Task: estimate the r²SCAN result for monoclinic PbSnSrRb2Se4 (space group Cm).
Answer: E_f -1.25 eV/atom

Q: What does HSE06+BSE give for rock-salt magnesium telluride?
A: The RI at 589 nm (incl. excitons) is 3.418.

Task: estimate the r²SCAN+rVV10 result for alpha-V2O5 (space group Pmmn).
Answer: V/N 12.3 A^3/atom
Experiment gives it a volume of 12.65 Å³/atom (diffraction).

Q: What does mBEEF give for hexagonal Al3Ta2Hf2 (space group P6/mmm)?
A: The V/N is 17.2 A^3/atom.

Task: estimate the GGA-PBEsol result for hexagonal RhCaP (space group P-6m2).
Answer: ⟨v_F⟩ 4.767 10⁵ m/s, orientationally averaged unscreened plasma frequency 5.809 eV, intraband plasma energy for polarisation parallel to the basal plane 6.903 eV, Drude plasma frequency for light polarized along c 2.439 eV, ρ_0λ averaged over transport directions 9.866 10⁻¹⁶ Ω m² and product of resistivity and electron mean free path in the ab plane 7.356 10⁻¹⁶ Ω m²

Task: estimate the r²SCAN result for LiAl3As2Se2 (space group P-4m2).
Answer: crystal density 3.575 g/cm^3, mean nearest-neighbour distance 2.448 Å, lattice parameter a 3.973 Å, unit cell dimension c 11.64 Å and average nearest-neighbor distance at the 4-coordinate Li site 2.532 Å

Q: What does LDA give for rhombohedral PbLa2SrO6 (space group R-3) (remark: doubtful: it includes the strain energy of another functional's geometry)?
A: The E_f is -2.86 eV/atom.

Q: What does HISS give for trigonal Au2Pt2Mo (space group P-3m1) (+1% uniaxial strain along [1-100])?
A: The DOS within ~0.2 eV of E_F is 0.522 states/eV per atom, the total energy per atom referenced to zero strain is 1.490 meV atom⁻¹ and the uniaxial stress (tension positive) is 2.392 GPa.